Computed values

LaMnO3 (Imma)
functional: r2SCAN+U
ΔH_f: -3.01 eV per atom
lab value: LaMnO3 (Pnma): formation enthalpy -1425 kJ/mol (298.15 K, experimental standard enthalpy)

cubic K3TaS4 (I-43m, #217)
functional: r2SCAN
magnetization M: 0.00 μB per atom

monoclinic Ni3Os2Si2O12 (C2/m, #12)
functional: PBE
modulus of elasticity in shear: 94 GPa
Young's modulus E: 250 GPa

tetragonal Ba2IrH2 (I4/mmm, #139)
functional: r2SCAN+D3
mean atomic volume: 25.2 Å3/atom

ReCoSi (Ama2)
functional: r2SCAN
mean atomic volume: 11.6 Å3/atom

triclinic LiNi2CrO4 (P-1, #2)
functional: r2SCAN+U
ΔH_f: -1.78 eV per atom

orthorhombic WBr2Cl (Fddd, #70)
functional: r2SCAN+U
calculated density: 5.34 g/cm3
decomposition energy ΔE_d (compound minus competing phases): -9 meV/atom

cubic caesium hexafluoroantimonate (CsSbF6) (Fm-3m, #225)
functional: HSE06
calculated band gap E_g: 8.18 eV

orthorhombic Fe3F8 (Amm2, #38)
functional: r2SCAN+U
max. atomic moment: 4.10 Bohr magnetons
spontaneous magnetization: 0.00 T
magnitude of the spin polarisation P at the Fermi energy: 0.0 %
energy change from FM to the most stable non-FM ordering: -69 meV per magnetic atom

CaSeO3 (P21/c)
functional: PBE
magnetization M: 0.00 μB per atom

Sr8YNi (R-3m)
functional: r2SCAN
max. atomic moment: 0.08 Bohr magnetons
spontaneous magnetization: 0.00 T
magnitude of the spin polarisation P at the Fermi energy: 2 %
energy change from FM to the most stable non-FM ordering: 274 meV per magnetic atom

orthorhombic Tl2HgTe2 (Pbam, #55)
functional: HSE06
calculated minimum direct energy gap: 0.82 eV